- delafossite CuAlO2 (R-3m), -1.6% biaxial strain in the (0001) plane: rigid-ion Morse (force field) V/N 9.5 Å³/atom; vs expt.: unstrained CuAlO2 (R-3m): volume 10.04 Å³/atom (diffraction)
- AgMnRhF₆ (P4₂nm, tetragonal): DFT (r2SCAN) maximum spin magnetic moment on a single atom 4.600 μB
- HfN (P6₃/mmc, hexagonal): RPBE (remark: doubtful) average Fermi velocity 5.019 10⁵ m/s
- Ni: DFT (r2SCAN) total magnetic moment per atom 0.69 μ_B/atom; vs expt.: saturation moment per atom 0.6 μB (bulk value)
- AlB3N4 (Imm2), at 6 GPa: PBE+D3(BJ) (remark: doubtful) conduction-band effective mass 0.72 mₑ
- PbAl₂HfO₆ (P4/mmm, tetragonal): DFT-LDA (remark: doubtful) reciprocal of the direction-averaged inverse hole effective mass 0.461 mₑ
- Co₂GeSi (P2₁, monoclinic), +1.5% strain applied along the [100] axis: PBE0 (remark: doubtful: the step to a band edge, which was taken from another method's bands, may not hold here) theoretical lowest direct band-gap energy E_dir 0.784 eV
- Heusler TiCo2Sn (Fm-3m): optB88-vdW bulk modulus B_0 177 GPa
- Hf2VS6, sheet: DFT (PBEsol) vacuum work function 5.88 eV
- Ti3W3Ru7 (R3m): DFT (PBEsol) cell length a 5.015 Å, c-axis lattice parameter 26.45 Å, density ρ 12.13 g/cc, ⟨d_NN⟩ 2.573 Å, minimum distance from W to its nearest neighbors 2.679 Å, longest W bond length in the first coordination shell 3.171 Å
- K2TaPO6 (Fm-3m): DFT (PBEsol) V/N 10.5 Å³/atom
- Pb₂SnTiO₆ (Pmm2, orthorhombic): DFT (PBE) V/N 13.8 Å³/atom